compound, space group, case, method, result, experiment
CuGa3Bi2Te2, P-4m2, -, PET-MAD-S 1.6 (machine-learned potential), second-order elastic constant C44 35.24 GPa; ν (Hill average) 0.268; aggregate compressional wave velocity VP 3.480 km s⁻¹; shear sound speed (polycrystalline) 1.958 km s⁻¹; Debye temperature from elastic wave velocities 209.3 K, -
Ga4P3As, P-43m, on the lattice of Ga4P3Sb, HSE06, computed electronic band gap 1.83 eV, "GaP0.75As0.25 (alloy, F-43m): band gap 2.12 eV (300 K, indirect, single-crystal epitaxial film, optical measurement)"
Cr3WSb8, P422, -2.4% equibiaxial strain in (110), r2SCAN, "near-Fermi-level density of states (DOS, window half-width ≈ 0.4 eV) 0.505 states/eV per atom; spin polarization around the Fermi energy 23.60 %; maximum local spin moment 3.751 μ_B; ΔE vs. the undeformed cell 12.01 meV atom⁻¹; average in-plane normal stress (+ tensile, − compressive) -3.815 GPa", -
HfO2, Pbcn, -, rev-vdW-DF2, cell volume per atom 12.1 Å³ per atom, HfO2 (P21/c): volume 11.53 Å³/atom (diffraction)